DFT results

Crystal  Space group  System  expt.  Functional  Remark  Result
Sc3ZrSn2  P-4m2  -  -  DFT (PBEsol)  -  electronic density of states near the Fermi level (within about 0.2 eV) 0.785 states/eV per atom; G_Hill 35.86 GPa; Hill Young's modulus EH 93.41 GPa; single-crystal elastic constant C11 107.8 GPa; single-crystal elastic constant C12 70.86 GPa; single-crystal elastic constant C13 45.37 GPa
BaZnGa  P63/mmc  -  -  HSE06 hybrid DFT  -  electronic density of states near the Fermi level (within about 0.2 eV) 0.793 states/eV per atom
Ta8Al  I4/mmm  +0.5% equibiaxial strain in (001)  -  HSE06 hybrid DFT  -  electronic density of states near the Fermi level (within about 0.2 eV) 0.745 states/eV per atom; ΔE vs. the undeformed cell 0.705 meV atom⁻¹; average of the two in-plane principal stresses (tension taken as positive) 1.017 GPa
CaIrCuSi2  I-4m2  -  -  HSE06 hybrid DFT  -  electronic density of states near the Fermi level (within about 0.2 eV) 0.313 states/eV per atom; G_Hill 59.78 GPa; Hill Young's modulus EH 154.3 GPa; single-crystal elastic constant C11 207.6 GPa; single-crystal elastic constant C12 72.05 GPa; single-crystal elastic constant C13 86.66 GPa
Sr2Ag3Al  Cm  in the Sr2Zn3Al lattice  -  HSE06 hybrid DFT  -  electronic density of states near the Fermi level (within about 0.2 eV) 0.497 states/eV per atom
V3S2  I4/mmm  P = 3 GPa  -  BEEF-vdW  -  electronic density of states near the Fermi level (within about 0.2 eV) 0.699 states/eV per atom
C54 TiSi2  Fddd  +2.4% uniaxial strain along [100]  -  TM  -  electronic density of states near the Fermi level (within about 0.2 eV) 0.358 states/eV per atom; ΔE vs. the undeformed cell 7.614 meV atom⁻¹; stress along the uniaxial loading direction (positive for tension) 7.436 GPa
antiperovskite Sc3InN  Pm-3m  -2% uniaxial strain along [111]  -  DFT (PBEsol)  -  electronic density of states near the Fermi level (within about 0.2 eV) 0.453 states/eV per atom; ΔE vs. the undeformed cell 4.643 meV atom⁻¹; stress along the uniaxial loading direction (positive for tension) -4.393 GPa
BaAlAu2Ga  I-4m2  -  -  HSE06 hybrid DFT  -  electronic density of states near the Fermi level (within about 0.2 eV) 0.453 states/eV per atom
TaW2MoP4  P-6m2  -  -  r2SCAN+SOC  -  electronic density of states near the Fermi level (within about 0.2 eV) 0.390 states/eV per atom
TiNb2N  P4/nmm  on the lattice of HfNb2N  -  DFT-LDA  -  electronic density of states near the Fermi level (within about 0.2 eV) 0.739 states/eV per atom
Ti3Pd  Pm-3n  -  -  r2SCAN+rVV10  -  electronic density of states near the Fermi level (within about 0.2 eV) 1.277 states/eV per atom
Co2C  Pnnm  -  -  r2SCAN meta-GGA  -  electronic density of states near the Fermi level (within about 0.2 eV) 0.890 states/eV per atom
TiNbWAl  P4mm  P = 2.5 GPa  -  revTPSS  -  electronic density of states near the Fermi level (within about 0.2 eV) 0.560 states/eV per atom; Fermi-surface average of vF 2.823 10⁵ m/s
CuAs  P-3m1  -  -  DFT-LDA  -  electronic density of states near the Fermi level (within about 0.2 eV) 0.379 states/eV per atom; Fermi-surface average of vF 7.480 10⁵ m/s
TiIn6  Fm-3m  -  -  DFT (PBEsol)  -  electronic density of states near the Fermi level (within about 0.2 eV) 0.626 states/eV per atom
HfZrSe3Te  P3m1  -  -  SCAN  -  electronic density of states near the Fermi level (within about 0.2 eV) 0.163 states/eV per atom
TaSnSSe3  P3m1  strained +4.5% in shear between [11-20] and [1-100]  -  rev-vdW-DF2  -  electronic density of states near the Fermi level (within about 0.2 eV) 0.382 states/eV per atom; ΔE vs. the undeformed cell 6.873 meV atom⁻¹; shear component of the stress tensor 2.023 GPa
BaPdSiGe2  I4mm  -  -  TASK  -  electronic density of states near the Fermi level (within about 0.2 eV) 0.357 states/eV per atom
SrIr2As2  I4/mmm  on the lattice of SrNi2As2  -  AM05  doubtful: it relaxed to a cell whose proportions differ from the given one's by over 8%  electronic density of states near the Fermi level (within about 0.2 eV) 0.760 states/eV per atom
Cu3Au-type Ni3In  -  +1% [110] uniaxial strain  -  r2SCAN meta-GGA  -  electronic density of states near the Fermi level (within about 0.2 eV) 0.691 states/eV per atom; Fermi-surface average of vF 2.944 10⁵ m/s; degree of spin polarisation around EF -64.07 %; maximum spin magnetic moment on a single atom 0.363 Bohr magnetons; ΔE vs. the undeformed cell 0.781 meV atom⁻¹; stress along the uniaxial loading direction (positive for tension) 1.944 GPa
PtNi  R-3m  +0.5% equibiaxial strain in (11-20)  unstrained Ni0.5Pt0.5 (alloy, Fm-3m): ordered moment 0.28 μB (for Ni, magnetic diffuse neutron scattering)  DFT-LDA  -  electronic density of states near the Fermi level (within about 0.2 eV) 1.659 states/eV per atom; Fermi-surface average of vF 3.099 10⁵ m/s; degree of spin polarisation around EF -60.81 %; maximum spin magnetic moment on a single atom 0.741 Bohr magnetons; ΔE vs. the undeformed cell 0.912 meV atom⁻¹; average of the two in-plane principal stresses (tension taken as positive) 2.222 GPa
α-Sr2VO4  I4/mmm  +1% equibiaxial strain in (001)  -  DFT-LDA  -  electronic density of states near the Fermi level (within about 0.2 eV) 0.371 states/eV per atom; degree of spin polarisation around EF 78.65 %; maximum spin magnetic moment on a single atom 0.690 Bohr magnetons
MgRh5  R32  P = 6 GPa  -  r2SCAN+D3(BJ)  -  electronic density of states near the Fermi level (within about 0.2 eV) 1.302 states/eV per atom